TaWV2S8 (space group Pmm2), (010)-plane biaxial strain: +2.4% by r2SCAN+D3(BJ) => density of states within about 0.4 eV of the Fermi energy 0.282 states/eV per atom, electron spin polarization in an energy window around EF -29.28 %, largest local magnetic moment (spin contribution) 1.335 μB, energy difference ΔE with respect to the unstrained lattice 15.79 meV atom⁻¹, average in-plane stress (tensile positive) 5.595 GPa
MgLaNi2P2 (space group P-3m1), -1% biaxial strain in the (11-20) plane by MACE-MPA-0 (machine-learned potential) => energy difference ΔE with respect to the unstrained lattice 1.741 meV atom⁻¹, average in-plane stress (tensile positive) -1.719 GPa
Sc2ZnGeO6 (space group R3) by DFT (PBEsol) => hole effective mass mh* harmonically averaged over directions 1.510 mₑ, VRH shear modulus G 65.40 GPa, E_Hill 171.7 GPa, elastic constant C11 293.6 GPa, elastic constant C12 151.5 GPa
ZrMoSe3Te (space group P3m1) by rVV10 => mean atomic volume 25 A^3/atom
KSnBrI2 (space group P2_1/m) by rVV10 => minimum optical phonon frequency ω_min at the Γ point (imaginary modes negative) 23.38 cm⁻¹
VNi2Ag (space group P4/mmm), fixed VPd2Ag cell by DFT (PBEsol) => density of states within about 0.2 eV of the Fermi energy 1.113 states/eV per atom, mean Fermi velocity ⟨vF⟩ 2.492 10⁵ m/s
ordered In0.2Al0.8P0.8Sb0.2 (space group R3m), uniaxial [11-20] strain of +1.5% by PET-OMat-S (machine-learned potential) => mean atomic volume 24 A^3/atom
Cd6Zn2Se5Te3 (space group P3m1) by PBEsol+U => calculated energy gap 0.0 eV
Gd3Ag2Al (space group P4/mmm) by DFT (PBEsol) => density of states within about 0.4 eV of the Fermi energy 1.468 states/eV per atom, electron spin polarization in an energy window around EF -40.50 %, highest Gamma-point phonon wavenumber of the calculated cell 242.1 cm⁻¹, largest local magnetic moment (spin contribution) 7.075 μB
wolframite-type MgWO4 (space group P2/c) by PET-OMAD-S (machine-learned potential) => compression modulus 140 GPa [lab value: bulk modulus 160 GPa (wolframite, powder, high-pressure x-ray diffraction)]
RbLi2F3 (space group I4/mmm) by DFT-LDA => mean atomic volume 11 A^3/atom
KLiMgTe2 (space group P3m1) by DFT (PBEsol) => ΔEf -1.0 eV atom⁻¹
cubic double perovskite strontium aluminum niobate, uniaxial [111] strain of +1.5% by PET-MAD-S 1.6+D3(BJ) (machine-learned potential) => mean atomic volume 12 A^3/atom
SrMo2Si2C (space group P4/mmm) by DFT (PBEsol) => compression modulus 156 GPa
ZnPt2In (space group Pmm2) by DFT (PBEsol) => transverse acoustic velocity vT in polycrystalline form 1.457 km/s, Debye temperature ΘD from the average sound velocity 196.1 K
SrRu3Ga2 (space group P6/mmm) by r2SCAN meta-GGA (remark: doubtful) => ΔEf -0.2 eV atom⁻¹
ordered Sn0.25Si0.75 (space group R-3m), fixed GeSi3 cell by r2SCAN meta-GGA => density of states within about 0.2 eV of the Fermi energy 0.049 states/eV per atom
zirconium trisulfide (space group P2_1/m), +3% uniaxial deformation along [010], cell otherwise fixed by PET-OMat-S+D3(BJ) (machine-learned potential) => minimum optical phonon frequency ω_min at the Γ point (imaginary modes negative) 71.81 cm⁻¹
YVIr2Al (space group I-4m2) by r2SCAN meta-GGA (remark: without LO-TO splitting) => highest phonon wavenumber at q = 0 (without LO–TO splitting) 348 cm⁻¹
Ag2HgGeS4 (space group I-42m), -3% biaxial strain in the (001) plane by DSH => calculated energy gap 1.7 eV
Cu2HgPbS4 (space group I-42m), pressurized to 1 GPa by SevenNet-0 (machine-learned potential) (remark: without LO-TO splitting) => highest phonon wavenumber at q = 0 (without LO–TO splitting) 266 cm⁻¹
YFeB (space group P4/nmm) by HSE06 hybrid DFT (remark: doubtful: the cell isn't fully relaxed) => magnetic moment per atom 0.7 μB per atom
Ba2InBiO6 (space group Fm-3m) by HSE06 hybrid DFT => calculated energy gap 1.0 eV
Ag2ScSn (space group P4/mmm) by r2SCAN meta-GGA => density of states within about 0.2 eV of the Fermi energy 0.548 states/eV per atom, mean Fermi velocity ⟨vF⟩ 5.553 10⁵ m/s, intraband plasma frequency ωp (isotropic average) 5.198 eV, basal-plane Drude plasma energy ħω_p 5.016 eV, intraband plasma frequency ωp (E ∥ c) 5.543 eV, ρ × λ (directional average) 12.71 10⁻¹⁶ Ω m²